N12 gives Sn2Ge7Si in Cm a density of states within about 0.2 eV of the Fermi level of 0.025 states/eV per atom. N12 gives Co3 Cu2 Ti2 in R3m a density of states within about 0.2 eV of the Fermi level of 1.227 states/eV per atom, a spin polarisation near the Fermi level of -29.52 % and a largest spin moment on one atom of 1.552 μB. LDA gives C4 Hf1 W2 Zr1 in C2/m a density of states within about 0.2 eV of the Fermi level of 0.295 states/eV per atom. LDA gives Br6 Mn1 Ru1 in C2/m a density of states within about 0.2 eV of the Fermi level of 0.833 states/eV per atom, a spin polarisation near the Fermi level of -11.37 % and a largest spin moment on one atom of 4.255 μB. r²SCAN+D3(BJ) predicts that Lu1 Mg1 Sn2 in P4/nmm has a density of states within about 0.2 eV of the Fermi level of 0.470 states/eV per atom. r²SCAN+rVV10 gives rhodium in R3̄m a density of states within about 0.2 eV of the Fermi level of 1.486 states/eV per atom and a mean Fermi velocity of 4.108 10⁵ m/s. rev-vdW-DF2 predicts that B4 Mn2 Nb1 in Immm has a density of states within about 0.2 eV of the Fermi level of 0.377 states/eV per atom, a spin polarisation near the Fermi level of -15.11 % and a largest spin moment on one atom of 1.900 μB. vdW-DF2 predicts that Bi1 La3 Se2 in P3̄m1 (under 1 GPa) has a density of states within about 0.2 eV of the Fermi level of 0.653 states/eV per atom. WC predicts that Co1 Mo2 Rh1 in P4/mmm has a density of states within about 0.2 eV of the Fermi level of 0.582 states/eV per atom and a mean Fermi velocity of 5.733 10⁵ m/s. r2SCAN predicts that Ag7 Ge1 in Fm3̄m (lattice parameters set to Pd₇Ge values) has a density of states within about 0.2 eV of the Fermi level of 0.225 states/eV per atom. LDA gives Br1 I2 Ti1 in Ama2 (uniaxial [010] strain of +3%, laterally clamped) (remark: doubtful: the k-mesh, or the interpolation on it, may be too coarse) a density of states within about 0.2 eV of the Fermi level of 1.159 states/eV per atom, a spin polarisation near the Fermi level of 83.33 % and a largest spin moment on one atom of 0.529 μB. LDA predicts that Al2 Cu2 Ir1 Ru1 in Fmm2 has a density of states within about 0.2 eV of the Fermi level of 0.517 states/eV per atom. PBEsol gives Hf2 Ni3 V1 in R3̄m a density of states within about 0.2 eV of the Fermi level of 1.162 states/eV per atom. vdW-DF2 gives Al5 Cu2 Ir2 Ni1 in Cm a density of states within about 0.2 eV of the Fermi level of 0.405 states/eV per atom. LDA gives Ba1 Ga5 Ir2 in Immm a density of states within about 0.2 eV of the Fermi level of 0.432 states/eV per atom. optB88-vdW gives Cr5 Ta3 in Cmmm a density of states within about 0.2 eV of the Fermi level of 0.642 states/eV per atom. TM predicts that Co1 Cu5 Pd3 in Imm2 (remark: doubtful: the cells may be in different spin or electronic states, so their differences needn't come from the stated change) has a density of states within about 0.2 eV of the Fermi level of 0.964 states/eV per atom, a spin polarisation near the Fermi level of -65.89 % and a largest spin moment on one atom of 1.870 μB. MS2 gives iridium monosilicide in Pm3̄m (lattice parameters set to CoSi values) a density of states within about 0.2 eV of the Fermi level of 0.917 states/eV per atom and a mean Fermi velocity of 3.978 10⁵ m/s. LDA gives Ir1 Ta2 in I4/mmm (uniaxial [001] strain of +2%, laterally clamped) a density of states within about 0.2 eV of the Fermi level of 0.942 states/eV per atom and a mean Fermi velocity of 3.849 10⁵ m/s. SOGGA predicts that chromium monosilicide in P2₁/c has a density of states within about 0.2 eV of the Fermi level of 0.691 states/eV per atom. r2SCAN predicts that K1 O6 Zr3 in Cm has a density of states within about 0.2 eV of the Fermi level of 0.455 states/eV per atom. r2SCAN predicts that MgTaCo2 in Fm-3m has a density of states within about 0.2 eV of the Fermi level of 0.347 states/eV per atom, a mean Fermi velocity of 4.440 10⁵ m/s, a spin polarisation near the Fermi level of 91.16 %, a shear modulus (Hill average) of 97.51 GPa, a Young's modulus (Hill average) of 246.2 GPa and an elastic constant C11 of 280.7 GPa. r2SCAN predicts that W3CrB4 in Imm2 (+1.5% uniaxial strain along [100], other dimensions held) has a density of states within about 0.2 eV of the Fermi level of 0.411 states/eV per atom, an energy relative to the unstrained cell of 3.875 meV/atom and a uniaxial stress, positive in tension of 8.356 GPa. r2SCAN predicts that Se4 Ta5 in I4/m has a density of states within about 0.2 eV of the Fermi level of 0.472 states/eV per atom. HSE06 gives Fe3Al in Fm-3m a density of states within about 0.2 eV of the Fermi level of 0.602 states/eV per atom, a spin polarisation near the Fermi level of -62.26 % and a largest spin moment on one atom of 2.974 μB. As measured, it has an ordered moment of 2.18 μB (for Fe). r²SCAN+SOC gives Au3 Li3 Mn2 in Pmmm (remark: not the ground state) a density of states within about 0.2 eV of the Fermi level of 0.413 states/eV per atom, a largest spin moment on one atom of 4.098 μB and a largest orbital moment on one atom, in size of 0.035 μB. rSCAN predicts that Heusler TiCo₂Sn in Fm3̄m (under biaxial strain of +1.5% in the (110) plane) has a density of states within about 0.2 eV of the Fermi level of 0.222 states/eV per atom, a mean Fermi velocity of 4.354 10⁵ m/s, a spin polarisation near the Fermi level of 99.05 % and a largest spin moment on one atom of 1.204 μB. When unstrained TiCo2Sn (Fm-3m) is measured, the ordered moment is 1.03 μB (for Co, Moment per Co). r2SCAN predicts that In7Te in Fm-3m (+0.75% uniaxial strain along [110]) (remark: doubtful: the k-mesh, or the interpolation on it, may be too coarse) has a density of states within about 0.2 eV of the Fermi level of 0.350 states/eV per atom, an energy relative to the unstrained cell of 0.055 meV/atom and a uniaxial stress, positive in tension of 0.194 GPa. LDA predicts that C15 ZrMo₂ in Fd3̄m has a density of states within about 0.2 eV of the Fermi level of 0.544 states/eV per atom. HSE06+D3(BJ) gives HfSn2Te6 in C2/m (-1.5% uniaxial strain along [001]) (remark: doubtful) a density of states within about 0.2 eV of the Fermi level of 0.293 states/eV per atom. rev-vdW-DF2 gives Se1 Te3 W2 in Pm ((001) biaxial strain, ε∥ = +2.25%, ε⊥ = 0) a density of states within about 0.2 eV of the Fermi level of 0.238 states/eV per atom, an energy relative to the unstrained cell of 13.56 meV/atom and a mean in-plane stress, positive in tension of 3.861 GPa. rMS-RPBEl predicts that B2 C2 La3 N2 in C2/m has a density of states within about 0.2 eV of the Fermi level of 0.223 states/eV per atom.